Q: What does PBE+D3 give for AlBNAs [P-6m2, hexagonal] (remark: without LO-TO splitting)?
A: The top optical phonon is 941 cm⁻¹.

Q: What does PBE+D3(BJ) give for 1T-HfSe2 [P-3m1, trigonal] (remark: without LO-TO splitting)?
A: The top optical phonon is 219 cm⁻¹.

Q: What does MACE-MPA-0 (machine-learned potential) give for Zr2Hf3CN4 [R3m, rhombohedral] (remark: without LO-TO splitting)?
A: The top optical phonon is 508 cm⁻¹.

Q: What does MACE-MPA-0+D3(BJ) (machine-learned potential) give for LaBiAl2O6 [P-3m1] (remark: without LO-TO splitting)?
A: The top optical phonon is 821 cm⁻¹.

Q: What does GFN1-xTB (tight binding) give for Ga7YP8 (gallium yttrium phosphide) [P3m1, trigonal] (remark: without LO-TO splitting)?
A: The top optical phonon is 485 cm⁻¹.

Q: What does PBEsol give for cubic perovskite KGeI3 (remark: without LO-TO splitting)?
A: The top optical phonon is 79 cm⁻¹.

Q: What does AM05 give for Al4SbP3 [P-43m, cubic] (remark: without LO-TO splitting)?
A: The top optical phonon is 403 cm⁻¹.

Q: What does PBE give for SnCO4 [I-4, tetragonal] (+2.4% equibiaxial strain in (001)) (remark: without LO-TO splitting)?
A: The top optical phonon is 938 cm⁻¹.

Q: What does r²SCAN+D3(BJ)-ATM give for BP [F-43m, cubic] (constrained to the BAs lattice) (remark: without LO-TO splitting)?
A: The top optical phonon is 701 cm⁻¹.
Measurements on unstrained BP (zinc blende, F-43m) find a highest zone-centre phonon of 794 cm⁻¹ (300 K, Raman scattering).

Q: What does PBE give for SiSn [P6_3mc, hexagonal] (under uniaxial strain of -1% in the [1-100] direction) (remark: without LO-TO splitting)?
A: The top optical phonon is 340 cm⁻¹.

Q: What does vdW-DF-C09 give for SrHgBr3 [R3c] (remark: without LO-TO splitting)?
A: The top optical phonon is 140 cm⁻¹.

Q: What does PBE give for AlB2P2As [I-4m2, tetragonal] (remark: without LO-TO splitting)?
A: The top optical phonon is 685 cm⁻¹.

Q: What does r2SCAN give for an ultrathin sheet of SnTe (tin telluride) (remark: without LO-TO splitting)?
A: The top optical phonon is 162 cm⁻¹.

Task: estimate the PBEsol result for BaCaTi2O6 (barium calcium titanium oxide) [Pmm2, orthorhombic] (remark: without LO-TO splitting).
Answer: top optical phonon 784 cm⁻¹

Task: estimate the MACE-MPA-0 (machine-learned potential) result for ScTaB4 [Pmmm] (remark: without LO-TO splitting).
Answer: top optical phonon 805 cm⁻¹

Q: What does PBEsol give for KBiHf2O6 (potassium bismuth hafnium oxide) [I-42m, tetragonal] (remark: without LO-TO splitting)?
A: The top optical phonon is 791 cm⁻¹.

Task: estimate the SevenNet-0 (machine-learned potential) result for Co2Ni3Cu3 [P4mm] (remark: without LO-TO splitting).
Answer: top optical phonon 254 cm⁻¹

Task: estimate the r2SCAN result for AgGaO2 [R-3m] (on the lattice of AgInO2) (remark: without LO-TO splitting).
Answer: top optical phonon 530 cm⁻¹
When unstrained AgGaO2 (3-layer polytype, R-3m) is measured, the highest zone-centre phonon is 674 cm⁻¹ (powder, Raman).

Q: What does PET-MAD-S 1.6 (machine-learned potential) give for Ba3WS6 (barium tungsten sulfide) [Fm-3m, cubic] (remark: without LO-TO splitting)?
A: The top optical phonon is 462 cm⁻¹.

Task: estimate the PBEsol result for B2 CuPd [Pm-3m] (+2% biaxial strain in the (001) plane) (remark: without LO-TO splitting).
Answer: top optical phonon 223 cm⁻¹

Q: What does PBEsol give for GaIn4P3As2 [R3m, rhombohedral] (remark: without LO-TO splitting)?
A: The top optical phonon is 326 cm⁻¹.

Q: What does PBEsol+D3(BJ) give for Cd2SSe [P-6m2, hexagonal] (remark: without LO-TO splitting)?
A: The top optical phonon is 228 cm⁻¹.

Task: estimate the MACE-MPA-0 (machine-learned potential) result for Li2SrTa2S7 (lithium strontium tantalum sulfide) [I4/mmm, tetragonal] (remark: doubtful: it relaxed to a cell whose proportions differ from the given one's by over 8%; without LO-TO splitting).
Answer: top optical phonon 409 cm⁻¹

Task: estimate the LDA result for TaSiC2 [P63mc] (remark: without LO-TO splitting).
Answer: top optical phonon 725 cm⁻¹